1. tetragonal In₂AlSb₃(100) slab in No. 119, 6.8 Å film: HSE electron affinity χ 4.39 eV
2. rhombohedral ordered Mg₀.₅Zn₀.₅O(112̄0) slab in No. 160, 9.8 Å film: GGA-PBEsol electron affinity χ 3.41 eV
3. wurtzite GaN(101̄0) slab in No. 186, 8.4 Å film: revPBE+D3(BJ) electron affinity χ 3.95 eV [experiment: electron affinity 4.06 eV ((10-10) face, scanning tunnelling spectroscopy in vacuum)]
4. Al₃P₂As, (100) film, about 8 Å thick ({110} on the underlying cubic axes), with Sb for the outermost As: optB86b-vdW electron affinity χ 4.43 eV
5. SnO, sheet: GGA-PBEsol electron affinity χ 3.01 eV
6. orthorhombic CaF₂(010) slab, 7.3 Å film: vdW-DF-C09 electron affinity χ 0.57 eV
7. tetragonal CsRbSe(100) slab in No. 129, 5.7 Å film: GGA-PBEsol electron affinity χ 1.41 eV
8. KC in Immm, (100) surface, 7.0 Å film: PBE+D3(BJ) electron affinity χ 1.05 eV
9. K₂RhF₆, (10-10) film, about 10 Å thick, with Rb for the outermost K: r²SCAN electron affinity χ 4.91 eV
10. AlBN₂, (11-20) film, about 8 Å thick ({110} on the underlying cubic axes), with Sb for the outermost Al: PBEsol0 electron affinity χ 1.90 eV
11. tetragonal PbSbO₂Br(100) slab in No. 107, 7.9 Å film: HSE electron affinity χ 3.39 eV
12. alpha-Ga₂O₃(0001) slab in No. 167, 4.5 Å film: revPBE electron affinity χ 3.51 eV [experiment: Ga2O3 (C2/m): electron affinity 4 eV (approximate)]
13. wurtzite CdTe(101̄0) slab in No. 186, 15.9 Å film: HSE06@PBE electron affinity χ 3.81 eV [experiment: CdTe (cubic, F-43m): electron affinity 4.28 eV]
14. cubic Ag₂O(111) slab, 5.4 Å film: r²SCAN electron affinity χ 4.55 eV
15. InGa2N3 in Imm2, (010) surface, 5.0 Å film: rev-vdW-DF2 electron affinity χ 5.08 eV
16. TiO₂-II(001) slab, 9.8 Å film: PBEsol+U electron affinity χ 4.14 eV [experiment: TiO2 (rutile, P42/mnm): electron affinity 3.9 eV (approximate)]